r2SCAN+U fit to orders, Monte Carlo gives KNiCoF6 (No. 131) a Néel temperature T_N from a fit to the energies of magnetic orderings of 369 K.
r2SCAN+U fit to orders, Monte Carlo predicts that MnTcO3 (R3c) has a Néel temperature T_N from a fit to the energies of magnetic orderings of 444 K.
r2SCAN+U fit to orders, Monte Carlo gives tetragonal perovskite KMnF3 (No. 140) a Néel temperature T_N from a fit to the energies of magnetic orderings of 80 K. Experimentally, it has a Néel temperature of 86.6 K (by photopyroelectric calorimetry, on a single crystal).
r2SCAN+U fit to orders, Monte Carlo gives FeSbO4 (I41md) (transition: Néel) a Néel temperature T_N from a fit to the energies of magnetic orderings of 179 K.
r2SCAN+U fit to orders, Monte Carlo gives TlFeO2 (R-3c) (transition: Néel) a Néel temperature T_N from a fit to the energies of magnetic orderings of 751 K.
r2SCAN+U fit to orders, Monte Carlo predicts that NaNiF3 (R3c) (transition: Néel) has a Néel temperature T_N from a fit to the energies of magnetic orderings of 126 K. Measurements on NaNiF3 (orthorhombic distorted perovskite, Pnma) find a Néel temperature of 149 K.
r2SCAN+U fit to orders, Monte Carlo predicts that Mn3Pd2F10 (No. 136) has a Néel temperature T_N from a fit to the energies of magnetic orderings of 189 K.
r2SCAN+U fit to orders, Monte Carlo gives corundum-type Cr2O3 (transition: Néel) a Néel temperature T_N from a fit to the energies of magnetic orderings of 203 K. In experiments on it, the Néel temperature is 307.5 K.
r2SCAN+U fit to orders, Monte Carlo gives CaMn2O4 marokite a Néel temperature T_N from a fit to the energies of magnetic orderings of 148 K. Experiment gives it a Néel temperature of 225 K (orthorhombic).
r2SCAN+U fit to orders, Monte Carlo predicts that KNiPdF5 (Amm2) has a Néel temperature T_N from a fit to the energies of magnetic orderings of 446 K.
r2SCAN+U fit to orders, Monte Carlo gives rutile FeF2 (No. 136) a Néel temperature T_N from a fit to the energies of magnetic orderings of 58 K. Experiment gives FeF2 (P42/mnm) a Néel temperature of 78 K (crystalline).
r2SCAN+U fit to orders, Monte Carlo predicts that CoF3 (No. 55) has a Néel temperature T_N from a fit to the energies of magnetic orderings of 531 K. Experimentally, CoF3 (R-3c) has a Néel temperature of 460 K.
r2SCAN+U fit to orders, Monte Carlo gives BiCoF6 (No. 132) (transition: Néel) a Néel temperature T_N from a fit to the energies of magnetic orderings of 20 K.
r2SCAN+U fit to orders, Monte Carlo gives LiFe2F7 (C2/c) (transition: Néel) a Néel temperature T_N from a fit to the energies of magnetic orderings of 258 K.
r2SCAN+U fit to orders, Monte Carlo gives MnFeO3 (Cc) (transition: Néel) a Néel temperature T_N from a fit to the energies of magnetic orderings of 489 K. Experimentally, MnFeO3 (Ia-3) has a Néel temperature of 78 K.
r2SCAN+U+rVV10 fit to orders, Monte Carlo gives BaMnCl4 (No. 36) a Néel temperature T_N from a fit to the energies of magnetic orderings of 35 K.
r2SCAN+U fit to orders, Monte Carlo predicts that PbMnCl4 (I41/a) has a Néel temperature T_N from a fit to the energies of magnetic orderings of 5 K.
r2SCAN+U+rVV10 fit to orders, Monte Carlo predicts that NiInCl3 (I4/mcm) (transition: Néel) has a Néel temperature T_N from a fit to the energies of magnetic orderings of 365 K.
r2SCAN+U fit to orders, Monte Carlo gives tetrahedral LiFeO2 (transition: Néel) a Néel temperature T_N from a fit to the energies of magnetic orderings of 643 K. Experimentally, LiFeO2 (γ (Q_I), tetragonal, ordered, I41/amd) has a Néel temperature of 315 K.
r2SCAN+U fit to orders, Monte Carlo predicts that BaCo2O4 (No. 36) (transition: Néel) has a Néel temperature T_N from a fit to the energies of magnetic orderings of 499 K.
r2SCAN+U fit to orders, Monte Carlo predicts that NiTcO3 (No. 148) has a Néel temperature T_N from a fit to the energies of magnetic orderings of 547 K.
r2SCAN+U fit to orders, Monte Carlo gives KMnCl3 (No. 221) a Néel temperature T_N from a fit to the energies of magnetic orderings of 107 K. When KMnCl3 (phase not stated) is measured, the Néel temperature is 100 K (magnetic resonance).
r2SCAN fit to orders, Monte Carlo gives SrMnP2 (No. 38) (transition: Néel) a Néel temperature T_N from a fit to the energies of magnetic orderings of 375 K.
r2SCAN fit to orders, Monte Carlo gives CoRh2Se4 (No. 227) (transition: Néel) a Néel temperature T_N from a fit to the energies of magnetic orderings of 341 K.
r2SCAN+rVV10 fit to orders, Monte Carlo predicts that Rb2CuFeCl6 (No. 225) (transition: Néel) has a Néel temperature T_N from a fit to the energies of magnetic orderings of 63 K.
r2SCAN+U fit to orders, Monte Carlo predicts that MnO (No. 59) (transition: Néel) has a Néel temperature T_N from a fit to the energies of magnetic orderings of 201 K. Measurements on MnO (NaCl type, Fm-3m) find a Néel temperature of 117.9 K (dilatation).
r2SCAN+U+rVV10 fit to orders, Monte Carlo predicts that Rb2NiMnBr6 (No. 127) (transition: Néel) has a Néel temperature T_N from a fit to the energies of magnetic orderings of 249 K.
r2SCAN+U fit to orders, Monte Carlo gives Ra2BiCoO6 (I4/mmm) (transition: Néel) a Néel temperature T_N from a fit to the energies of magnetic orderings of 128 K.
r2SCAN+U+rVV10 fit to orders, Monte Carlo gives MnCl2 (No. 122) a Néel temperature T_N from a fit to the energies of magnetic orderings of 122 K. As measured, MnCl2 (R-3m) has a Néel temperature of 2 K (approximate, susceptibility anomaly, magnetic susceptibility).
r2SCAN+U+rVV10 fit to orders, Monte Carlo gives Rb2NiMnCl6 (No. 123) a Néel temperature T_N from a fit to the energies of magnetic orderings of 231 K.
r2SCAN+U fit to orders, Monte Carlo gives KFe2OF5 (No. 123) a Néel temperature T_N from a fit to the energies of magnetic orderings of 461 K.
r2SCAN+U+rVV10 fit to orders, Monte Carlo gives Rb2NiCoCl6 (P4/mmm) (transition: Néel) a Néel temperature T_N from a fit to the energies of magnetic orderings of 272 K.